L12 Pt<sub>3</sub>Pb (Pm-3m) / rVV10 / V/N: 18.1 Å^3/atom; vs expt.: volume = 16.71 Å³/atom (diffraction)
Sc3NiBC3 (Cm) / SevenNet-0 (machine-learned potential) / V/N: 11.6 Å^3/atom
TaSi3C4 (Pm), at 3 GPa / DFT-PBEsol / V/N: 11.6 Å^3/atom
Si<sub>5</sub>Ge<sub>3</sub>Sn<sub>2</sub> (R3m), ε<sub>biax</sub> = -0.75% in the (0001) plane / DFT-PBE / V/N: 24.0 Å^3/atom
rocksalt VC (Fm-3m) / DFT (LDA) / V/N: 8.6 Å^3/atom; vs expt.: volume = 9.14 Å³/atom (diffraction)
Ruddlesden-Popper Ba<sub>2</sub>SnO<sub>4</sub> / DFT-PBEsol / V/N: 16.4 Å^3/atom; vs expt.: volume = 16.17 Å³/atom (diffraction)
TiNbN<sub>2</sub> (Imma) / DFT-PBE / V/N: 10.2 Å^3/atom
CeSi (Pnma), -1% uniaxial deformation along [010] / DFT-PBE / V/N: 23.2 Å^3/atom; vs expt.: unstrained CeSi (Pnma): volume = 24.42 Å³/atom (diffraction)